Relaxed structures from a DFT study of Re on Pb's site in Pb2ZrTiO6 (R3m)

They can include metastable forms and reference structures, such as a clean host or a free molecule. Learned potentials proposed many of the starting structures, and made any amorphous part.

A periodic cell (O36Pb11ReTi6Zr6, charge +4, net moment 1 μB), relaxed in DD-RSH-CAM with forces of up to 0.28 eV/Å left:
60
Lattice="5.7339 -6.621 -4.7477 -2.867 8.2762 -4.7477 5.7339 6.621 4.7477" pbc="T T T"
O 4.195 2.387 -7.629
Ti 2.886 1.699 -6.238
O 2.759 3.309 -5.384
O 5.786 -1.713 -5.29
O 4.27 0.741 -5.323
O 7.17 5.841 -5.264
O 4.299 5.844 -5.24
O 1.36 5.859 -5.185
Pb 2.888 -1.396 -4.918
Pb 5.964 3.145 -4.778
Pb 8.495 8.16 -4.723
Pb 2.87 8.282 -4.696
Zr 2.871 5.083 -4.015
Zr 8.689 4.936 -3.871
Zr 5.643 -0.011 -3.781
O 2.903 1.249 -2.952
O 7.293 -0.795 -2.865
O 5.898 1.74 -2.862
O 7.208 8.898 -2.876
O 1.433 8.988 -2.937
O 4.254 -1.131 -2.826
O 7.034 4.122 -2.832
O 8.541 6.633 -2.831
O 2.808 6.654 -2.812
O 4.187 8.963 -2.84
O 1.598 3.841 -2.742
O 4.146 3.861 -2.725
Pb 5.664 -3.268 -2.551
Pb 8.509 1.447 -2.501
Pb 5.894 6.607 -2.409
Pb 0.066 6.652 -2.369
Re 2.883 2.623 -2.043
Ti 2.85 -2.023 -1.688
Ti -0.197 3.308 -1.474
Ti 5.934 3.354 -1.488
Ti 2.928 8.26 -1.48
Ti 8.612 -1.682 -1.435
O 8.621 -0.003 -0.565
O 1.606 2.412 -0.642
O 4.149 2.413 -0.634
O 7.139 7.403 -0.555
O 7.14 2.461 -0.476
O 5.746 4.905 -0.548
O 1.414 7.432 -0.547
O 4.232 7.429 -0.464
O 2.754 9.874 -0.523
O 4.287 12.414 -0.528
O 10.117 2.481 -0.383
Pb 2.86 5.321 -0.007
Pb 5.811 9.693 -0.04
Zr 8.582 1.536 0.853
Zr 5.824 6.603 0.996
Zr 2.823 1.793 1.082
O 7.248 5.495 1.913
O 4.258 5.699 1.914
O 5.655 8.342 1.931
O 2.828 3.418 2.039
O 4.43 10.706 1.97
O 8.688 3.126 2.123
Pb 5.669 3.45 2.328

A periodic cell (O36Pb11ReTi6Zr6, charge +3), relaxed in DD-RSH-CAM with forces of up to 0.14 eV/Å left:
60
Lattice="5.7339 -6.621 -4.7477 -2.867 8.2762 -4.7477 5.7339 6.621 4.7477" pbc="T T T"
O 4.197 2.404 -7.661
Ti 2.898 1.682 -6.246
O 2.781 3.311 -5.384
O 5.733 -1.693 -5.272
O 4.274 0.764 -5.325
O 7.16 5.829 -5.264
O 1.374 5.847 -5.191
O 4.281 5.838 -5.244
Pb 2.882 -1.426 -4.899
Pb 5.973 3.162 -4.765
Pb 2.846 8.197 -4.68
Pb 8.504 8.213 -4.715
Zr 8.683 4.945 -3.854
Zr 2.888 4.969 -3.937
Zr 5.63 -0.012 -3.78
O 2.908 1.25 -2.951
O 1.401 8.966 -2.961
O 7.28 -0.81 -2.861
O 5.916 1.74 -2.867
O 7.207 8.899 -2.885
O 4.246 -1.116 -2.81
O 7.047 4.122 -2.832
O 2.806 6.641 -2.829
O 8.548 6.648 -2.823
O 4.177 8.952 -2.841
O 1.507 3.909 -2.73
O 4.238 3.939 -2.696
Pb 5.721 -3.286 -2.472
Pb 8.483 1.499 -2.467
Pb 5.898 6.606 -2.395
Pb 0.093 6.677 -2.375
Re 2.884 2.626 -2.068
Ti 2.873 -2.035 -1.671
Ti 5.887 3.351 -1.463
Ti 2.93 8.256 -1.482
Ti 8.596 -1.69 -1.423
Ti -0.167 3.32 -1.443
O 8.611 -0.012 -0.563
O 1.547 2.482 -0.623
O 4.202 2.497 -0.601
O 1.419 7.426 -0.551
O 7.156 7.405 -0.554
O 7.163 2.473 -0.488
O 5.796 4.926 -0.537
O 4.232 7.419 -0.475
O 2.759 9.867 -0.524
O 4.29 12.412 -0.527
O 10.105 2.464 -0.397
Pb 2.858 5.31 0.011
Pb 5.785 9.721 0.024
Zr 8.568 1.538 0.857
Zr 2.834 1.825 1.001
Zr 5.835 6.608 1.003
O 7.245 5.492 1.921
O 4.267 5.678 1.904
O 5.643 8.339 1.925
O 2.819 3.409 2.039
O 4.417 10.697 1.963
O 8.671 3.129 2.115
Pb 5.665 3.473 2.333

A periodic cell (O36Pb11ReTi6Zr6, charge +2, net moment 3 μB), relaxed in DD-RSH-CAM with forces of up to 0.11 eV/Å left:
60
Lattice="5.7339 -6.621 -4.7477 -2.867 8.2762 -4.7477 5.7339 6.621 4.7477" pbc="T T T"
O 4.256 2.363 -7.612
Ti 2.906 1.671 -6.24
O 5.74 -1.654 -5.372
O 2.786 3.308 -5.363
O 4.248 0.814 -5.281
O 4.235 5.835 -5.335
Pb 0.168 3.614 -5.199
O 1.248 5.797 -5.216
O 7.092 5.796 -5.213
Pb 5.89 3.332 -4.773
Pb 3.027 8.199 -4.758
Pb -2.802 8.197 -4.747
Zr 5.644 0.008 -3.887
Zr 2.995 4.915 -3.857
Zr 8.679 4.951 -3.886
O 4.578 4.141 -2.977
O 4.193 -1.002 -2.881
O 7.201 -0.881 -2.915
O 5.837 1.726 -2.902
O 8.577 6.663 -2.851
O 4.243 8.935 -2.864
O 1.507 8.975 -2.886
O 7.215 3.998 -2.826
O 2.816 6.619 -2.843
O 7.176 8.977 -2.841
O 1.755 3.745 -2.659
O 0.474 1.577 -2.62
Pb 5.929 -3.174 -2.463
Pb 8.267 1.631 -2.457
Pb 5.864 6.723 -2.481
Pb 0.196 6.776 -2.448
Re 2.308 1.984 -1.903
Ti 2.895 -1.585 -1.609
Ti 8.689 -1.654 -1.485
Ti 5.667 3.343 -1.535
Ti -0.215 3.409 -1.519
Ti 2.952 8.313 -1.478
O 2.653 0.22 -0.862
O 3.981 2.521 -0.833
O 8.505 -0.027 -0.559
O 9.961 2.565 -0.563
O 5.718 4.889 -0.561
O 7.217 7.342 -0.561
O 1.462 7.436 -0.568
O 2.9 9.905 -0.576
O 4.228 12.513 -0.583
O 7.009 2.413 -0.527
O 4.293 7.432 -0.491
O 1.331 2.512 -0.395
Pb 8.46 5.158 -0.2
Pb 2.834 5.143 -0.049
Zr 8.627 1.658 0.842
Zr 5.726 6.673 0.888
Zr 2.922 1.682 0.982
O 7.199 5.529 1.747
O 4.55 10.672 1.8
O 4.242 5.726 1.932
O 2.801 3.383 1.953
O 8.48 3.242 2.085
Pb 5.934 3.482 2.225

A periodic cell (O36Pb11ReTi6Zr6, charge +1, net moment 4 μB), relaxed in DD-RSH-CAM with forces of up to 0.12 eV/Å left:
60
Lattice="5.7339 -6.621 -4.7477 -2.867 8.2762 -4.7477 5.7339 6.621 4.7477" pbc="T T T"
O 4.268 2.335 -7.611
Ti 2.891 1.68 -6.232
O 5.725 -1.625 -5.359
O 2.806 3.304 -5.372
O 4.27 0.809 -5.309
O 4.265 5.821 -5.342
O 1.248 5.796 -5.193
O 7.105 5.781 -5.23
Pb 0.128 3.636 -5.088
Pb 5.918 3.376 -4.786
Pb 2.964 8.201 -4.723
Pb -2.829 8.263 -4.733
Zr 5.625 0.037 -3.875
Zr 2.993 4.903 -3.869
Zr 8.718 4.954 -3.858
O 4.611 4.181 -2.982
O 4.211 -1.028 -2.882
O 7.188 -0.897 -2.932
O 5.868 1.745 -2.897
O -1.15 4.047 -2.947
O 2.849 6.626 -2.866
O 4.231 8.941 -2.871
O 1.483 8.983 -2.933
O 7.21 8.983 -2.873
O 7.245 3.996 -2.833
O 8.605 6.656 -2.85
O 1.759 3.747 -2.677
O 0.466 1.563 -2.624
Pb 5.918 -3.165 -2.518
Pb 5.827 6.686 -2.46
Pb 8.295 1.673 -2.44
Pb 0.117 6.806 -2.434
Re 2.366 1.929 -2.021
Ti 2.897 -1.598 -1.606
Ti 8.677 -1.654 -1.47
Ti 5.649 3.325 -1.537
Ti 2.94 8.302 -1.478
Ti -0.139 3.38 -1.418
O 2.664 0.194 -0.879
O 4.002 2.518 -0.852
O 8.528 -0.028 -0.567
O 9.926 2.571 -0.568
O 5.729 4.892 -0.58
O 7.216 7.332 -0.579
O 1.46 7.443 -0.583
O 2.898 9.893 -0.58
O 4.257 12.461 -0.59
O 7.017 2.421 -0.528
O 4.302 7.434 -0.509
O 1.201 2.57 -0.241
Pb 8.46 5.136 -0.19
Pb 2.798 5.121 -0.033
Zr 2.867 1.709 0.923
Zr 8.608 1.66 0.863
Zr 5.729 6.669 0.891
O 7.189 5.506 1.75
O 2.831 3.386 1.944
O 4.248 5.72 1.916
O 8.501 3.249 2.064
Pb 5.886 3.481 2.25

A periodic cell (O36Pb11ReTi6Zr6, net moment 3 μB), relaxed in DD-RSH-CAM with forces of up to 0.24 eV/Å left:
60
Lattice="5.7339 -6.621 -4.7477 -2.867 8.2762 -4.7477 5.7339 6.621 4.7477" pbc="T T T"
O 4.266 2.552 -7.529
Pb 2.806 4.745 -7.218
Ti 2.835 1.585 -6.237
O 4.304 0.891 -5.367
O 5.571 -1.607 -5.301
O 2.917 3.339 -5.286
O 4.441 5.791 -5.32
O 1.494 5.938 -5.275
O 7.257 5.901 -5.343
Pb 3.06 -1.768 -4.855
Pb 5.377 3.234 -4.886
Pb 3.027 8.079 -4.876
Pb 8.507 8.173 -4.807
Zr 5.88 -0.042 -4.002
Zr 8.481 4.913 -3.898
Zr 2.724 4.894 -3.832
O 3.041 -3.185 -2.852
O 4.17 -0.689 -2.919
O 5.557 1.808 -2.904
O 4.405 4.267 -2.918
O 8.674 6.761 -2.9
O 1.597 9.133 -2.906
O 7.328 9.158 -2.889
O 7.234 -0.828 -2.803
O 7.064 4.149 -2.747
O 1.287 4.176 -2.73
O 2.956 6.686 -2.737
O 4.315 9.156 -2.741
Pb -0.244 6.371 -2.594
Pb 8.863 1.454 -2.512
Pb 5.455 6.515 -2.492
Pb 2.774 11.389 -2.503
Re 4.014 1.019 -1.892
Ti 2.793 -1.758 -1.528
Ti 8.61 -1.711 -1.544
Ti 0.086 3.235 -1.493
Ti 5.832 3.386 -1.525
Ti 2.814 8.234 -1.543
O 4.186 2.604 -0.656
O 8.722 0.031 -0.573
O 2.78 0.058 -0.624
O 9.954 2.596 -0.582
O 5.581 5.008 -0.557
O 7.188 7.475 -0.551
O 2.906 9.973 -0.554
O 7.044 2.547 -0.471
O 1.473 7.522 -0.509
O 4.308 7.583 -0.536
O 4.399 12.403 -0.51
O 1.275 2.59 -0.355
Pb 5.447 9.763 -0.153
Pb 3.071 4.887 -0.098
Zr 2.83 1.627 0.864
Zr 8.593 1.632 0.851
Zr 5.897 6.611 0.906
O 4.209 5.894 1.814
O 4.344 10.841 1.841
O 3.039 3.447 1.857
O 7.202 5.601 1.927
O 5.609 8.395 1.93

A periodic cell (O36Pb11ReTi6Zr6, charge -1, net moment 2 μB), relaxed in DD-RSH-CAM with forces of up to 0.25 eV/Å left:
60
Lattice="5.7339 -6.621 -4.7477 -2.867 8.2762 -4.7477 5.7339 6.621 4.7477" pbc="T T T"
O 4.266 2.498 -7.556
Pb 2.766 4.784 -7.201
Ti 2.821 1.599 -6.247
O 4.315 0.887 -5.402
O 5.566 -1.615 -5.346
O 2.928 3.343 -5.308
O 4.442 5.783 -5.293
O 1.507 5.901 -5.301
O 7.256 5.925 -5.345
Pb 5.421 3.216 -4.906
Pb 3.039 8.099 -4.805
Pb 8.503 8.211 -4.785
Zr 5.87 -0.086 -3.994
Zr 8.506 4.928 -3.913
Zr 2.743 4.914 -3.828
O 5.613 1.768 -3.01
O 1.574 9.11 -2.954
O 3.069 -3.182 -2.873
O 4.19 -0.66 -2.883
O 4.411 4.222 -2.922
O 8.662 6.772 -2.904
O 7.336 9.166 -2.885
O 7.235 -0.849 -2.8
O 1.291 4.13 -2.782
O 7.08 4.259 -2.777
O 2.945 6.65 -2.721
O 4.277 9.151 -2.734
Pb 8.866 1.489 -2.49
Pb 5.581 6.355 -2.506
Pb -0.212 6.548 -2.504
Pb 2.735 11.371 -2.507
Re 4.074 1.083 -1.868
Ti 2.796 -1.739 -1.553
Ti 5.759 3.277 -1.563
Ti 8.604 -1.711 -1.536
Ti 0.078 3.254 -1.489
Ti 2.868 8.23 -1.499
O 2.821 0.063 -0.655
O 8.716 0.033 -0.555
O 4.085 2.638 -0.576
O 9.943 2.592 -0.596
O 1.425 7.484 -0.573
O 2.826 9.982 -0.592
O 5.538 5.102 -0.543
O 7.184 7.496 -0.546
O 4.248 7.62 -0.459
O 4.412 12.415 -0.534
O 7.111 2.547 -0.427
O 1.242 2.581 -0.351
Pb 8.699 4.738 -0.161
Pb 3.131 4.921 -0.091
Pb 5.529 9.824 -0.023
Zr 2.825 1.642 0.841
Zr 8.563 1.616 0.859
Zr 5.888 6.595 0.898
O 4.205 5.897 1.845
O 4.334 10.771 1.809
O 3.025 3.431 1.897
O 7.218 5.59 1.9
O 5.613 8.39 1.932

A periodic cell (O36Pb11ReTi6Zr6, charge -2, net moment 1 μB), relaxed in DD-RSH-CAM with forces of up to 0.13 eV/Å left:
60
Lattice="5.7339 -6.621 -4.7477 -2.867 8.2762 -4.7477 5.7339 6.621 4.7477" pbc="T T T"
O 4.271 2.604 -7.659
O 2.982 0.169 -7.635
O 1.613 2.536 -7.608
Ti 2.818 1.596 -6.218
O 4.441 5.764 -5.356
O 7.231 5.834 -5.368
O 5.555 -1.594 -5.27
O 4.313 0.924 -5.345
O 2.957 3.35 -5.313
O 1.454 5.957 -5.248
Pb 5.437 3.309 -4.875
Zr 2.687 4.911 -3.885
Zr 8.514 4.945 -3.877
Zr 5.717 0.022 -3.811
O 4.392 4.31 -2.979
O 4.029 -0.807 -2.9
O 5.591 1.926 -2.909
O 7.204 -0.812 -2.809
O 7.065 4.214 -2.763
O 1.576 9.073 -2.825
O 1.299 4.169 -2.739
O 2.931 6.647 -2.661
O 4.344 9.197 -2.667
Pb 5.968 -3.614 -2.629
Pb 8.827 1.415 -2.506
Pb 5.4 6.448 -2.515
Pb -0.196 6.403 -2.425
Re 4.106 0.957 -1.785
Ti 2.876 -1.691 -1.553
Ti 8.653 -1.744 -1.562
Ti 0.059 3.24 -1.531
Ti 5.791 3.333 -1.535
Ti 2.742 8.212 -1.501
O 2.657 -0.031 -0.604
O 8.709 0.022 -0.606
O 9.945 2.603 -0.565
O 4.197 2.716 -0.65
O 5.587 5.049 -0.596
O 4.345 12.325 -0.602
O 7.044 2.526 -0.494
O 1.451 7.502 -0.451
O 7.209 7.505 -0.52
O 4.309 7.581 -0.505
O 2.929 9.948 -0.484
O 1.262 2.575 -0.407
Pb 5.964 -0.188 -0.192
Pb 5.365 9.766 -0.245
Pb 8.781 4.735 -0.146
Pb 2.941 4.924 -0.081
Pb 0.13 -0.012 -0.022
Zr 3.046 1.589 0.731
Zr 8.628 1.585 0.875
Zr 5.845 6.606 0.861
O 2.909 3.445 1.813
O 8.649 3.399 1.843
O 4.161 5.863 1.793
O 7.095 5.581 1.927
O 5.578 8.38 1.945
O 4.348 10.852 1.885
Pb 5.901 3.274 2.303

A periodic cell (O36Pb11ReTi6Zr6, charge -3), relaxed in DD-RSH-CAM with forces of up to 0.16 eV/Å left:
60
Lattice="5.7339 -6.621 -4.7477 -2.867 8.2762 -4.7477 5.7339 6.621 4.7477" pbc="T T T"
O 4.256 2.553 -7.65
Ti 2.81 1.622 -6.22
O 4.328 0.904 -5.389
O 4.412 5.742 -5.364
O 7.207 5.81 -5.354
O 5.575 -1.621 -5.327
O 2.968 3.317 -5.332
O 1.386 5.809 -5.268
Pb 5.515 3.32 -4.863
Zr 5.767 -0.017 -3.851
Zr 2.749 4.941 -3.869
Zr 8.498 4.991 -3.862
O 4.03 -0.816 -2.998
O 5.571 1.87 -2.976
O 4.414 4.238 -2.975
O 8.673 6.765 -2.881
O 7.308 9.114 -2.865
O 7.218 -0.876 -2.838
O 1.278 4.094 -2.822
O 7.066 4.146 -2.789
O 1.524 8.996 -2.827
O 2.93 6.571 -2.696
Pb 6.096 -3.512 -2.566
O 4.316 9.153 -2.596
Pb 8.897 1.658 -2.48
Pb 5.42 6.397 -2.459
Pb -0.029 6.695 -2.345
Re 4.106 0.905 -1.783
Ti 2.99 -1.57 -1.57
Ti 8.677 -1.669 -1.543
Ti 5.726 3.201 -1.547
Ti 0.078 3.305 -1.51
Ti 2.854 8.326 -1.463
O 4.108 2.707 -0.667
O 2.588 0.018 -0.592
O 8.741 0.001 -0.623
O 9.896 2.597 -0.579
O 5.576 5.005 -0.589
O 4.339 12.26 -0.59
O 7.053 2.504 -0.49
O 1.398 7.446 -0.538
O 4.24 7.449 -0.481
O 7.217 7.477 -0.504
O 2.842 9.87 -0.453
O 1.212 2.554 -0.392
Pb 5.935 -0.096 -0.225
Pb 8.696 4.73 -0.155
Pb 3.03 4.996 -0.076
Pb 5.506 10.162 -0.131
Pb 0.117 0.08 -0.003
Zr 3.039 1.606 0.765
Zr 5.824 6.669 0.849
Zr 8.589 1.567 0.916
O 2.832 3.393 1.835
O 8.591 3.39 1.812
O 4.211 5.733 1.814
O 4.3 10.698 1.822
O 7.088 5.581 1.914
O 5.556 8.317 2.007
Pb 5.961 3.489 2.277

A periodic cell (O36Pb11ReTi6Zr6, charge +5, net moment 2 μB), relaxed in DD-RSH-CAM with forces of up to 0.17 eV/Å left:
60
Lattice="5.7339 -6.621 -4.7477 -2.867 8.2762 -4.7477 5.7339 6.621 4.7477" pbc="T T T"
O 4.137 2.56 -7.618
Ti 2.924 1.636 -6.27
O 2.634 3.367 -5.377
Pb 3.04 -1.455 -5.275
O 7.193 5.854 -5.314
O 4.571 -4.289 -5.192
O 5.559 -1.71 -5.198
O 4.177 0.87 -5.237
O 1.38 6.103 -5.246
O 4.314 5.811 -5.136
Pb 5.956 3.14 -4.883
Pb 2.975 7.933 -4.872
Zr 8.584 5.004 -3.97
Zr 5.809 -0.104 -3.932
Zr 2.815 4.816 -3.847
O 1.095 4.219 -2.922
O 6.922 4.16 -2.91
O 7.166 8.976 -2.896
O 3.115 -3.241 -2.782
O 5.582 1.757 -2.8
O 2.767 6.572 -2.764
O 1.421 8.923 -2.769
O 4.237 9.031 -2.776
O 7.155 -0.851 -2.684
O 3.935 3.555 -2.688
O 8.498 6.622 -2.711
Pb 8.767 1.376 -2.638
O 9.815 4.052 -2.586
Pb 0.316 6.576 -2.567
Pb 5.689 -3.529 -2.541
O 4.029 -0.162 -2.544
Pb 5.881 6.774 -2.517
Re 3.752 1.687 -2.112
Ti 2.802 -1.896 -1.663
Ti -0.244 3.349 -1.721
Ti 8.493 -1.714 -1.469
Ti 6.012 3.406 -1.477
Ti 2.966 8.336 -1.524
O 2.054 2.261 -1.075
O 2.372 0.886 -0.876
O 7.341 2.682 -0.555
O 5.623 4.949 -0.553
O 7.101 7.514 -0.551
O 8.631 -0.01 -0.533
O 4.516 2.294 -0.498
O 4.184 7.397 -0.494
O 2.732 9.876 -0.487
O 4.354 12.345 -0.531
O 1.37 7.455 -0.417
Pb 3.157 5.185 -0.208
Pb 5.885 9.758 -0.224
Pb 11.232 0.051 -0.117
Zr 8.558 1.639 0.805
Zr 5.885 6.629 0.909
Zr 2.942 1.7 1.09
O 4.207 5.803 1.841
O 5.581 8.407 1.848
O 2.878 3.419 1.992
O 7.157 5.562 1.977
Pb 5.645 3.552 2.26

A periodic cell (O36Pb11ReTi6Zr6, charge +1, net moment 2 μB), relaxed in DD-RSH-CAM with forces of up to 0.14 eV/Å left:
60
Lattice="5.7339 -6.621 -4.7477 -2.867 8.2762 -4.7477 5.7339 6.621 4.7477" pbc="T T T"
O 4.255 2.343 -7.597
Ti 2.898 1.686 -6.237
O 5.701 -1.648 -5.355
O 2.811 3.305 -5.354
O 4.259 0.813 -5.291
O 4.27 5.808 -5.344
O 7.124 5.775 -5.259
Pb 0.095 3.658 -5.178
O 1.267 5.773 -5.205
Pb 5.881 3.346 -4.788
Pb 2.964 8.192 -4.72
Pb 8.608 8.232 -4.718
Zr 5.647 0.001 -3.892
Zr 8.685 4.953 -3.887
Zr 2.955 4.881 -3.828
O 4.594 4.158 -2.98
O 4.205 -0.999 -2.872
O 7.217 -0.877 -2.919
O 5.841 1.73 -2.916
O 7.237 3.984 -2.856
O 2.86 6.633 -2.867
O 8.591 6.653 -2.854
O 4.235 8.95 -2.874
O 1.483 8.963 -2.932
O 7.21 8.995 -2.865
O 0.439 1.589 -2.573
O 1.763 3.78 -2.591
Pb 5.933 -3.194 -2.461
Pb 8.289 1.645 -2.451
Pb 0.124 6.835 -2.451
Pb 5.795 6.675 -2.428
Re 2.341 1.968 -1.798
Ti 2.9 -1.598 -1.61
Ti 8.662 -1.665 -1.483
Ti 5.679 3.329 -1.542
Ti -0.188 3.399 -1.499
Ti 2.933 8.313 -1.495
O 2.684 0.14 -0.822
O 4.09 2.535 -0.801
O 8.551 -0.04 -0.57
O 9.923 2.573 -0.587
O 5.763 4.906 -0.599
O 7.218 7.349 -0.559
O 1.459 7.44 -0.587
O 2.896 9.896 -0.598
O 4.261 12.442 -0.6
O 7.045 2.412 -0.549
O 4.302 7.432 -0.508
O 1.214 2.521 -0.323
Pb 8.45 5.143 -0.2
Pb 2.862 5.152 -0.03
Zr 8.612 1.663 0.84
Zr 2.875 1.702 0.858
Zr 5.759 6.729 0.922
O 7.204 5.538 1.757
O 4.561 10.666 1.775
O 2.815 3.392 1.914
O 4.268 5.714 1.898
O 8.509 3.249 2.054
Pb 5.853 3.515 2.229

A periodic cell (O36Pb11ReTi6Zr6, charge +5), relaxed in DD-RSH-CAM with forces of up to 0.14 eV/Å left:
60
Lattice="5.7339 -6.621 -4.7477 -2.867 8.2762 -4.7477 5.7339 6.621 4.7477" pbc="T T T"
O 4.226 2.403 -7.664
Ti 2.905 1.826 -6.289
O 4.275 0.778 -5.461
O 2.774 3.363 -5.341
O 5.722 -1.541 -5.231
O 4.209 5.931 -5.217
O 7.043 5.87 -5.186
Pb 6.18 3.432 -5.067
O 1.286 5.986 -5.139
Pb 2.906 -1.309 -4.978
Zr 2.75 5.149 -4.168
Zr 5.537 0.253 -3.842
O 3.455 1.388 -3.192
Pb 8.537 1.379 -3.011
O 4.199 -1.078 -2.889
O 8.507 6.685 -2.905
O -1.105 4.06 -2.815
Pb 5.96 -2.975 -2.711
O 7.024 -0.74 -2.705
O 7.081 4.184 -2.715
Pb 6.137 6.599 -2.739
O 7.123 8.992 -2.733
O 1.403 9.083 -2.689
O 0.778 1.708 -2.612
O 5.904 1.794 -2.579
O 2.431 3.787 -2.563
O 2.818 6.607 -2.597
O 4.23 9.104 -2.634
Pb 0.055 6.883 -2.424
Re 2.445 2.01 -2.018
Ti 2.848 -1.821 -1.735
Ti 2.955 8.202 -1.639
Ti 8.743 -1.603 -1.539
Ti 5.993 3.292 -1.452
Ti -0.216 3.487 -1.262
O 2.546 0.566 -0.861
O 3.927 2.661 -0.796
O 5.485 4.965 -0.584
O 7.156 7.409 -0.576
Pb 5.809 9.641 -0.603
Pb 6.05 0 -0.536
O 8.427 0.027 -0.461
O 2.759 10.036 -0.46
O 4.227 12.629 -0.495
O 1.381 2.803 -0.404
Pb 2.857 4.99 -0.382
O 9.998 2.671 -0.332
O 1.383 7.628 -0.33
O 4.227 7.639 -0.275
O 7.018 2.602 -0.208
Pb 3.004 14.7 -0.12
Zr 5.752 6.462 0.723
Zr 8.662 1.618 0.797
Zr 3.137 11.534 0.915
Zr 2.902 1.773 0.976
O 7.191 5.5 1.775
O 2.794 3.466 2.025
O 4.19 5.927 2.02
Pb 5.938 3.239 2.246
O 8.501 3.197 2.231

A periodic cell (O36Pb11ReTi6Zr6, charge +1), relaxed in DD-RSH-CAM with forces of up to 0.14 eV/Å left:
60
Lattice="5.7339 -6.621 -4.7477 -2.867 8.2762 -4.7477 5.7339 6.621 4.7477" pbc="T T T"
O 4.334 2.263 -7.53
O 3.043 -0.067 -7.338
Ti 2.804 1.664 -6.363
O 5.819 -1.756 -5.329
O 4.299 5.747 -5.287
O 3.03 3.298 -5.2
Pb 5.682 3.658 -5.195
O 1.285 5.674 -5.116
O 7.055 5.701 -5.137
O 3.86 0.996 -4.665
Re 2.197 1.995 -3.95
Zr 2.859 5.074 -3.946
Zr 5.58 0.16 -3.845
Zr 8.606 5.021 -3.837
O 0.541 1.551 -2.992
O 1.714 3.649 -2.961
O 7.167 -0.976 -2.894
Pb -0.008 6.953 -2.944
O 4.573 4.19 -2.848
O 1.477 8.941 -2.816
O 4.271 8.954 -2.812
O 7.253 8.966 -2.765
O 4.339 -1.011 -2.666
O 5.905 1.67 -2.654
O 2.898 6.589 -2.684
Pb 5.942 -2.993 -2.629
O 7.334 3.973 -2.626
Pb 5.417 6.824 -2.556
Pb 8.379 1.873 -2.524
Ti 2.925 -1.568 -1.619
Ti 5.61 3.369 -1.627
Ti 8.677 -1.586 -1.469
Ti -0.024 3.346 -1.528
Ti 2.742 8.349 -1.512
O 10.122 2.39 -0.614
O 8.529 -0.105 -0.463
O 5.893 4.874 -0.463
O 4.232 7.341 -0.481
O 7.189 7.253 -0.461
O 1.396 7.385 -0.467
O 2.829 9.84 -0.497
O 4.259 12.314 -0.499
O 2.765 -0.178 -0.362
O 1.31 2.392 -0.354
O 7.229 2.364 -0.446
O 4.455 2.467 -0.435
Pb 8.294 5.026 -0.358
Pb 5.567 10.246 -0.407
Pb 0.29 0.268 -0.229
Pb 5.875 0.375 -0.204
Pb 2.542 5.286 -0.246
Zr 2.937 1.805 0.729
Zr 5.58 6.502 0.814
Zr 8.694 1.692 0.851
O 4.536 10.565 1.825
O 7.213 5.537 1.949
O 8.56 3.262 2.048
O 4.253 5.646 2.038
O 2.793 3.244 2.086
Pb 5.942 3.487 2.243

A periodic cell (O36Pb11ReTi6Zr6, charge +1, net moment 2 μB), relaxed in DD-RSH-CAM with forces of up to 0.13 eV/Å left:
60
Lattice="5.7339 -6.621 -4.7477 -2.867 8.2762 -4.7477 5.7339 6.621 4.7477" pbc="T T T"
O 4.383 2.263 -7.526
O 3.075 -0.095 -7.332
Ti 2.836 1.651 -6.415
O 5.822 -1.741 -5.339
O 4.309 5.755 -5.275
O 3.04 3.318 -5.22
Pb 5.637 3.643 -5.23
O 1.287 5.688 -5.108
O 7.071 5.706 -5.145
O 3.83 1.016 -4.603
Re 2.156 2.015 -3.958
Zr 2.856 5.057 -3.937
Zr 5.587 0.167 -3.847
Zr 8.571 5.016 -3.842
Pb 0.009 6.935 -2.961
O 7.167 -0.975 -2.888
O 0.501 1.514 -2.889
O 1.677 3.681 -2.912
O 4.555 4.189 -2.832
O 1.494 8.948 -2.815
O 4.293 8.948 -2.796
O 7.268 8.95 -2.794
O 4.339 -1.015 -2.68
O 2.901 6.586 -2.678
Pb 5.943 -2.998 -2.626
O 5.904 1.66 -2.642
O 7.325 3.969 -2.616
Pb 5.414 6.836 -2.565
Pb 8.393 1.879 -2.52
Ti 2.934 -1.568 -1.632
Ti 5.61 3.375 -1.622
Ti 8.669 -1.58 -1.473
Ti -0.018 3.358 -1.544
Ti 2.753 8.345 -1.517
O 10.128 2.381 -0.612
O 8.537 -0.104 -0.466
O 7.173 7.245 -0.47
O 4.226 7.333 -0.475
O 1.392 7.395 -0.464
O 2.871 9.837 -0.495
O 4.279 12.269 -0.494
O 2.764 -0.172 -0.381
O 7.238 2.358 -0.436
O 4.455 2.456 -0.433
O 5.889 4.852 -0.441
Pb 8.296 5.04 -0.365
Pb 5.513 10.311 -0.423
Pb 0.28 0.306 -0.322
O 1.318 2.409 -0.339
Pb 2.541 5.283 -0.264
Pb 5.877 0.384 -0.213
Zr 2.939 1.797 0.732
Zr 8.708 1.691 0.847
Zr 5.582 6.52 0.816
O 4.519 10.559 1.829
O 7.216 5.516 1.952
O 4.261 5.632 2.038
O 2.796 3.232 2.1
O 8.581 3.239 2.08
Pb 5.896 3.504 2.214
